Within DFT (PBE), Ba2RuNbO6 (P4/mmm) is found to have a volume of 14 Å³/atom. TaCrAlC (P-3m1) (at 10 GPa) was studied in DFT (r2SCAN), where its lattice constant a equals 2.937 Å, its lattice constant c equals 12.99 Å, its density equals 9.306 g/cm³, its mean distance to the nearest neighbour equals 2.188 Å, its shortest distance from Ta to its first shell of neighbours equals 2.136 Å and its longest distance from Ta to its first shell of neighbours equals 2.136 Å. Within DFT (PBE), ZrPt3Si3Ge (Pm, No. 6) (under an applied pressure of 4 GPa) is found to have a density of states within about 0.2 eV of the Fermi level of 0.421 states/eV per atom. BeAl (R-3m, No. 166) was studied in revPBE, where its density of states within about 0.2 eV of the Fermi level equals 0.285 states/eV per atom, its mean Fermi velocity equals 12.91 10⁵ m/s and its energy relative to the P-6m2 structure equals -77.14 meV/atom. tetragonal hafnium(IV) oxide (biaxial ε∥ = +3%, (001) plane) was studied in DFT (PBEsol), where its strain normal to the (001) plane equals -1.026 %. Ru9Rh (P-6m2, No. 187) (biaxially strained by -3% in the (0001) plane, cell otherwise fixed) was studied in GFN1-xTB (tight binding), where its energy relative to the unstrained cell equals 46.33 meV/atom and its mean in-plane stress, positive in tension equals -19.56 GPa. diamond-cubic germanium was studied in DFT (r2SCAN), where its volume equals 23 Å³/atom. In the lab, it shows a volume of 22.63 Å³/atom (298 K, diffraction). YGa6 (Pm-3m) was studied in SevenNet-l3i5 (machine-learned potential), where its volume equals 29 Å³/atom. Experiment gives YGa6 (P4/nbm) a volume of 19.07 Å³/atom (diffraction). Within DFT (PBE), AlBN2 (Cm, No. 8) (biaxial ε∥ = +1%, (001) plane) is found to have an energy relative to the unstrained cell of 2.662 meV/atom and a mean in-plane stress, positive in tension of 4.945 GPa. Within DFT (PBEsol), orthorhombic La2TiO5 (biaxial ε∥ = +1%, (010) plane) is found to have an energy relative to the unstrained cell of 1.610 meV/atom and a mean in-plane stress, positive in tension of 1.759 GPa. In2Ga2SeTe3 (Pmm2) (+4.5% shear strain between [001] and [100]) was studied in DFT (r2SCAN), where its calculated band gap equals 0.0 eV. tetragonal PbVO3 (biaxial ε∥ = +0.75%, (001) plane) was studied in DFT (r2SCAN), where its net moment equals 0.0 μB/atom. Within CHGNet 0.3.0 (machine-learned potential), Al2AsSb (R3m) is found to have a volume of 26 Å³/atom. Within HSE03, a 2D sheet of indium(II) telluride (InTe) (+1% equibiaxial in-plane strain) is found to have an ionization energy of 5.7 eV. Within MACE-MPA-0+D3(BJ) (machine-learned potential), wurtzite magnesium telluride (P6_3mc, No. 186) (biaxial ε∥ = +1.5%, (0001) plane) is found to have a lowest optical phonon at the zone centre (negative if imaginary) of 32.93 cm⁻¹. LaHfNO2 (I2_12_12_1, No. 24) was studied in DFT (r2SCAN), where its mean electron mass equals 0.66 m_e.